1. orthorhombic ZrW (Cmmm): MACE-MPA-0 (machine-learned potential) bulk modulus B0 192 GPa
2. rhombohedral Ge3SiO8 (R-3): PBE0@PBE calculated Eg 4.04 eV
3. hexagonal AlB5N6 (P-6m2): PBE+D3(BJ) cell volume per atom 9.9 Å³/atom
4. monoclinic Zn4SSeTe2 (Pm), pressurized to 1.5 GPa: PBE+D3+SOC (remark: doubtful) hole effective mass (harmonic mean over directions) 0.216 m_0
5. trigonal MnAs2O6 (P-31m): DFT (PBE) length of lattice vector a 4.885 Å, cell length c 4.738 Å, ρ_calc 5.102 g cm⁻³, mean nearest-neighbour (NN) spacing 1.908 Å [experiment: a = 4.796, c = 4.692 Å (neutron powder diffraction)]
6. monoclinic LaYNb2O8 (P2), (100) in-plane biaxial strain of +0.75%: DFT (PBEsol) me* 1.81 m_0
7. PbSnSb2 (R3m), at 1 GPa: PET-MAD-S 1.6+D3(BJ) (machine-learned potential) cell volume per atom 38.6 Å³/atom
8. BaSrCl4 (P4/mmm): TPSS (remark: doubtful) hole effective mass (harmonic mean over directions) 1.166 m_0
9. trigonal InAl2N2As (P3m1): PET-OMat-S (machine-learned potential) Voigt–Reuss–Hill shear modulus 51.02 GPa, VRH-averaged elastic modulus E 131.6 GPa, C11 162.8 GPa, C12 71.40 GPa, C13 60.97 GPa, C33 234.1 GPa
10. orthorhombic TiMoSi4 (Amm2), (100) in-plane biaxial strain of +2.4%: DFT (PBEsol) length of lattice vector a 3.490 Å, b-axis length 3.542 Å, cell length c 13.81 Å, ρ_calc 4.984 g cm⁻³, mean nearest-neighbour (NN) spacing 2.492 Å, smallest first-neighbour distance of molybdenum 2.596 Å
11. hexagonal YRu3SnSi (P-6m2), (0001) in-plane biaxial strain of +2.4%: DFT (PBE) out-of-plane strain ε⊥ for the (0001) orientation -1.918 %
12. trigonal SiSn (P-3m1): DFT (PBE) average DOS within approximately ±0.2 eV of the Fermi level 0.253 states/eV per atom, Voigt–Reuss–Hill shear modulus 22.38 GPa, VRH-averaged elastic modulus E 58.07 GPa, C11 69.71 GPa, C12 36.06 GPa, C13 28.45 GPa
13. PdNiZn2 (Pmmm): optB88-vdW (remark: without LO-TO splitting) highest optical phonon frequency at Γ 231 cm⁻¹
14. rhombohedral NbMo (R-3m): DFT (PBEsol) cell volume per atom 16.8 Å³/atom
15. Zn3InAlO6 (R3m), -1% biaxial strain in the (0001) plane: PET-OMat-S (machine-learned potential) total energy per atom referenced to zero strain 1.869 meV atom⁻¹, ⟨σ∥⟩ (tension positive) -2.548 GPa
16. 1T-titanium ditelluride (P-3m1), (0001) in-plane biaxial strain of +3%: DFT-LDA cell volume per atom 25.6 Å³/atom [experiment: unstrained TiTe2 (P-3m1): volume 26.76 Å³/atom (diffraction)]
17. InAl2AsP2 (Cm): DFT (PBEsol) formation energy from the elements -0.42 eV/atom
18. orthorhombic W4Mo3 (Fmm2), (001) in-plane biaxial strain of -1%: DFT (PBEsol) longest Mo–neighbour distance in the first coordination sphere 2.731 Å, out-of-plane strain ε⊥ for the (001) orientation 0.894 %
19. AlInO3 (R-3c): SevenNet-l3i5 (machine-learned potential) frequency of the lowest Γ-point optical mode (negative values denote imaginary frequencies) -151.1 cm⁻¹
20. Hf2ZrSe3Te3 (P3m1), -1% biaxial strain in the (0001) plane: PBE+D3(BJ) average DOS within approximately ±0.2 eV of the Fermi level 0.264 states/eV per atom, total energy per atom referenced to zero strain 1.879 meV atom⁻¹, ⟨σ∥⟩ (tension positive) -0.987 GPa
21. tetragonal CoNiAl2 (P4/mmm), pressurized to 1.5 GPa: DFT (PBEsol) length of lattice vector a 2.815 Å, cell length c 5.757 Å, ρ_calc 6.245 g cm⁻³, mean nearest-neighbour (NN) spacing 2.450 Å, smallest first-neighbour distance of nickel 2.469 Å, longest Ni–neighbour distance in the first coordination sphere 2.469 Å
22. Mo (Im-3m): DFT (PBE) average DOS within approximately ±0.2 eV of the Fermi level 0.627 states/eV per atom, mean carrier speed at the Fermi energy 7.831 10⁵ m/s, Voigt–Reuss–Hill shear modulus 118.7 GPa, VRH-averaged elastic modulus E 309.2 GPa, C11 462.6 GPa, C12 159.7 GPa [experiment: shear modulus 120 GPa (bcc), Young's modulus 329 GPa (bcc), C11 459 GPa (single crystal, 298 K), C12 163 GPa (body-centered cubic, quoted earlier experiment)]
23. trigonal HfZrSe4 (P-3m1), (0001) biaxial strain, ε∥ = +2.25%, ε⊥ = 0: PET-OMat-S+D3(BJ) (machine-learned potential) total energy per atom referenced to zero strain 10.46 meV atom⁻¹, ⟨σ∥⟩ (tension positive) 2.924 GPa
24. antiperovskite Cr3GaN, (001) in-plane biaxial strain of -3.6%: r2SCAN meta-GGA cell volume per atom 10.4 Å³/atom
25. VSnS2Se2 (P-6m2), at 6 GPa: PBE+D3(BJ) cell volume per atom 18.5 Å³/atom
26. cubic Cd4SeS3 (Pm-3m): DFT-LDA (remark: doubtful) average DOS within approximately ±0.2 eV of the Fermi level 0.102 states/eV per atom
27. tetragonal NaSb2NbO6 (P4mm), pressurized to 4 GPa: PBE+D3(BJ) cell volume per atom 13.8 Å³/atom
28. monoclinic SnGe7S2Se6 (Pm), (001) in-plane biaxial strain of +0.8%: rev-vdW-DF2 hole effective mass (harmonic mean over directions) 0.547 m_0, total energy per atom referenced to zero strain 0.736 meV atom⁻¹, ⟨σ∥⟩ (tension positive) 0.712 GPa
29. tetragonal TaNb2W4Al (P4/mmm), (110) in-plane biaxial strain of +3.6%: r2SCAN meta-GGA out-of-plane strain ε⊥ for the (110) orientation -3.919 %
30. BaPb3 (Pm-3m), on the lattice of CaPb3: SevenNet-0 (machine-learned potential) frequency of the lowest Γ-point optical mode (negative values denote imaginary frequencies) 24.30 cm⁻¹
31. monoclinic CuGa2Al3O8 (Cm), +2.25% shear, axes [001] and [010]: DFT (PBE) (remark: doubtful: the gap is so narrow that the bands may be crossed or inverted) calculated Eg 0.02 eV
32. rhombohedral Li7NbO6 (R3): DFT (PBEsol) cell volume per atom 9.2 Å³/atom